{"formula": "WMo₃Se₅Te₃", "sg": "P3m1, #156", "case": "at 4 GPa", "xc": "GLLB-SC", "theoretical E_g (direct) [eV]": 0.913}
{"formula": "CdZnSeTe", "sg": "P3m1, #156", "case": "-1.5% uniaxial strain along [1-100]", "xc": "HSE06+D3(BJ)", "theoretical E_g (direct) [eV]": 1.506}
{"formula": "BaAl2ZrO6", "sg": "I-42m", "xc": "HSE06@PBE", "theoretical E_g (direct) [eV]": 4.768}
{"formula": "Li2TaNbO6", "sg": "R3", "case": "+0.75% biaxial strain in the (0001) plane", "xc": "HSE06@PBE", "theoretical E_g (direct) [eV]": 5.449}
{"formula": "Cs₃BiSbBr₉", "sg": "P3m1, #156", "xc": "PBEsol", "theoretical E_g (direct) [eV]": 2.093}
{"formula": "ordered Sn₀.₂₅Si₀.₇₅", "sg": "P-4m2, #115", "case": "-1% biaxial strain in the (110) plane", "xc": "GW (G₀W₀@PBE)", "theoretical E_g (direct) [eV]": 0.807}
{"formula": "zinc silicon nitride", "sg": "R3m, #160", "case": "+3% biaxial strain in the (10-10) plane", "xc": "vdW-DF-cx", "theoretical E_g (direct) [eV]": 0.459}
{"formula": "Sr₃GaNbO₇ (strontium gallium niobium oxide)", "sg": "I4mm, #107", "case": "+1% biaxial strain in the (001) plane", "xc": "LDA", "theoretical E_g (direct) [eV]": 0.836}
{"formula": "I2O5", "sg": "P21/c", "case": "-3% biaxial strain in the (010) plane", "xc": "HSE06@PBE", "theoretical E_g (direct) [eV]": 4.063}
{"formula": "Al₃PAsSb", "sg": "P3m1, #156", "xc": "PBE0", "theoretical E_g (direct) [eV]": 2.116}
{"formula": "GaAlN2", "sg": "P3m1", "case": "+1.5% uniaxial strain along [0001], other dimensions held", "xc": "HSE06@PBE", "theoretical E_g (direct) [eV]": 3.656}
{"formula": "Zr₃Ge₃N₈", "sg": "R3, #146", "xc": "HSE06@PBE", "theoretical E_g (direct) [eV]": 3.527}
{"formula": "SiC", "sg": "P3m1", "xc": "rSCAN", "theoretical E_g (direct) [eV]": 2.664, "expt.": "SiC (cubic, F-43m): smallest direct gap 6.0 eV (300 K)"}
{"formula": "Mg3Zn4O7", "sg": "Cm", "case": "Cm order with 43% unlike pairs", "xc": "PBE0@PBE", "theoretical E_g (direct) [eV]": 4.045}
{"formula": "YScTaNbO₈", "sg": "P2, #3", "case": "-1.2% uniaxial strain along [001]", "xc": "r2SCAN", "theoretical E_g (direct) [eV]": 4.369}
{"formula": "ordered AlAs₀.₇₅Sb₀.₂₅", "sg": "Pmm2, #25", "case": "-2.4% biaxial strain in the (100) plane, other dimensions held", "xc": "PBEsol0", "theoretical E_g (direct) [eV]": 2.282}
{"formula": "gallium(II) selenide", "case": "two-dimensional crystal, on the lattice of GaTe", "xc": "PBE", "theoretical E_g (direct) [eV]": 0.953}
{"formula": "Tl₃AsSe₂S", "sg": "Cm, #8", "xc": "GW (G₀W₀@PBEsol)", "theoretical E_g (direct) [eV]": 0.774}
{"formula": "BeZn₃S₄ (beryllium zinc sulfide)", "sg": "P3m1, #156", "xc": "LDA", "theoretical E_g (direct) [eV]": 2.620}
{"formula": "ordered Zr₀.₇₅Hf₀.₂₅O₂", "sg": "P-4m2, #115", "xc": "HSE06@PBE", "theoretical E_g (direct) [eV]": 6.186}
{"formula": "CuPt-type In₀.₅Ga₀.₅P", "case": "at 3 GPa", "xc": "HSE06@PBE", "theoretical E_g (direct) [eV]": 1.687, "expt.": "In0.5Ga0.5P (R3m) at ambient pressure: band gap 1.8 eV (spontaneously ordered sample, approximate value)"}
{"formula": "CsGeBrI₂", "sg": "Cm, #8", "xc": "PBEsol0", "theoretical E_g (direct) [eV]": 1.913}
{"formula": "rhombohedral YOF", "sg": "R-3m", "case": "started as C2/m", "xc": "HSE06@PBE", "theoretical E_g (direct) [eV]": 6.786, "expt.": "band gap 7.2 eV (powder)"}
{"formula": "MgZn2Te3", "sg": "Cm", "xc": "PBEsol+D3(BJ)", "theoretical E_g (direct) [eV]": 1.240}